Calculated properties

Rb$_2$CuNiCl$_6$ (P$\bar{3}$m1, no. 164), biaxially strained by +1% in the (0001) plane by DFT-r2SCAN => cell volume per atom 25.2 Å^3/atom
AgAuSiSSe$_2$ (P2$_1$, no. 4) by DFT-PBEsol (remark: doubtful: it relaxed to a cell whose proportions differ from the given one's by over 8%) => cell volume per atom 24.7 Å^3/atom
Ti$_3$S$_3$Se$_2$Te (P3m1, no. 156) by r²SCAN+D3(BJ) => density of states within about 0.2 eV of the Fermi energy 0.465 states/eV per atom
BaLa$_2$O$_4$ (Cmcm, no. 63), uniaxial strain ε = +1.5% along [100] by DFT-r2SCAN => strain energy per atom 1.913 meV/atom, uniaxial normal stress (compression negative) 2.384 GPa
C$_{14}$H$_8$Se$_2$ (P2$_1$/c, no. 14) by HSE06+D3 => cell volume per atom 11.9 Å^3/atom; vs measured: volume 12.07 Å³/atom (298 K, diffraction)
C$_7$H$_4$Br$_2$Se (P2$_1$/m, no. 11) by r²SCAN+rVV10 => cell volume per atom 14.1 Å^3/atom
InAl$_3$P$_4$ (Amm2, no. 38) by DFT-PBEsol => cell parameter a 3.939 Å, b-axis length 7.880 Å, cell length c 11.13 Å, density 3.073 g/cc, mean nearest-neighbour (NN) spacing 2.385 Å, minimum distance from P to its nearest neighbors 2.348 Å
Zn$_3$HgSe$_4$ (Cm, no. 8) by PBEsol+D3(BJ) => calculated minimum vertical band gap 0.375 eV
Ni$_3$Cu (Pmm2, no. 25) by DFT-r2SCAN => magnetic moment 0.47 μ_B/atom
MgLa2SnO6 (R-3) by DFT-HSE06 => calculated electronic band gap 6.04 eV
HfTiNbGe (P4mm, no. 99) by DFT-PBEsol => Θ$_D$ (elastic) 306.2 K
Pd$_2$Ag$_3$ (R$\bar{3}$m, no. 166) by SevenNet-l3i5 (machine-learned potential) => Hill-averaged shear modulus G$_H$ 37.33 GPa, Young's modulus E in the Hill approximation 101.4 GPa, C11 182.1 GPa, C12 97.03 GPa, C13 77.41 GPa, C33 207.6 GPa
RbAgSiCl$_6$ (P312, no. 149) by TASK => threshold energy for strong absorption (10 per micrometer) 6.487 eV, reflectance (589 nm) 5.377 %, n at 589 nm 1.604, extinction coefficient at 589 nm 0.000, n at 193 nm 1.890, extinction coefficient at 193 nm 0.115
ReNi7 (P-6m2) by DFT-r2SCAN => cell volume per atom 11.0 Å^3/atom
Hf$_3$ZrSb$_2$As$_2$ (P$\bar{3}$m1, no. 164), P$\bar{3}$m1-ordered, unlike-pair fraction 5% by DFT-r2SCAN => E$_{form}$ -0.98 eV per atom
Ba$_2$C$_2$Br (C2/c, no. 15) by DFT-r2SCAN => density 4.481 g/cc, mean nearest-neighbour (NN) spacing 2.300 Å, cell parameter a 15.95 Å, b-axis length 4.634 Å, cell length c 7.760 Å, conventional unit-cell parameter β 101.8 deg
CuSi (F$\bar{4}$3m, no. 216) by PBEsol+D3(BJ) => cell volume per atom 17.7 Å^3/atom
Zn$_4$S$_2$SeTe (P4/mmm, no. 123) by DFT-PBEsol => density of states within about 0.2 eV of the Fermi energy 0.274 states/eV per atom
Hf2ZrGe2 (P4/mbm) by r²SCAN+SOC => calculated electronic band gap 0.00 eV
X2-yttrium monosilicate (C2/c, no. 15), biaxially strained by +2% in the (001) plane by SevenNet-l3i5 (machine-learned potential) => strain energy per atom 7.321 meV/atom, mean in-plane stress (negative in compression) 4.141 GPa
chalcopyrite ZnSnP2 (I-42d), -2% biaxial strain in the (001) plane by PBEsol+D3(BJ) => calculated minimum vertical band gap 0.938 eV; vs measured: unstrained ZnSnP2 (I-42d): band gap 1.66 eV (298 K, direct)
ZnIn$_2$SnSb$_4$ (Amm2, no. 38) by SOGGA => reflectance (589 nm) 40.96 %, n at 589 nm 4.073, extinction coefficient at 589 nm 1.364, n at 193 nm 0.745, extinction coefficient at 193 nm 2.050
Cs$_2$H$_2$Te (C2/c, no. 15), biaxially strained by -1% in the (010) plane by PET-OMAD-S (machine-learned potential) => cell volume per atom 32.9 Å^3/atom
SrCu2O2 (I41/amd), +3% biaxial strain in the (100) plane by rigid-ion Morse (force field) => cell volume per atom 14.3 Å^3/atom